Computed values

tetragonal ordered InP₀.₅As₀.₂₅Sb₀.₂₅ [#115], +1.5% biaxial strain parallel to (001), zero out-of-plane strain by MACE-MPA-0 (machine-learned potential) → E_strained − E_unstrained 4.793 meV atom⁻¹, average in-plane stress (tensile positive) 1.676 GPa
monoclinic ordered RbAuI₂.₅Cl₀.₅ [#8], ε_biax = -1% in the (100) plane by DFT (r2SCAN) → harmonic mean of the directional hole effective masses 0.300 m0, E_strained − E_unstrained 0.937 meV atom⁻¹, average in-plane stress (tensile positive) -0.346 GPa
tetragonal Co₂PdPtSi₂ [#115], [001] axis strained uniaxially by +4.5% by DFT (PBEsol) → near-Fermi-level density of states (DOS, window half-width ≈ 0.2 eV) 0.533 states/eV per atom, E_strained − E_unstrained 21.93 meV atom⁻¹, σ (uniaxial, tension positive) 11.04 GPa
monoclinic ordered Ga₀.₃₇₅Al₀.₆₂₅N [#8], ε_biax = -0.5% in the (001) plane by MACE-MPA-0 (machine-learned potential) → cell volume per atom 11 A^3/atom
trigonal CHfMo₅N₅ [#156], ε_biax = -4.5% in the (11-20) plane by DFT (r2SCAN) → strain component in the direction normal to (11-20) 4.034 %
monoclinic O₅PbW [#6] by HSE06@PBE → calculated band gap 1.6 eV
NaCoMn2O6 [C2/m] by PBE+U → ΔHf -1.8 eV/atom
4H-CSi [#186], ε_biax = +0.5% in the (10-10) plane by MACE-MPA-0 (machine-learned potential) → cell volume per atom 11 A^3/atom [experiment: unstrained CSi (R3m): volume = 10.36 Å³/atom (diffraction)]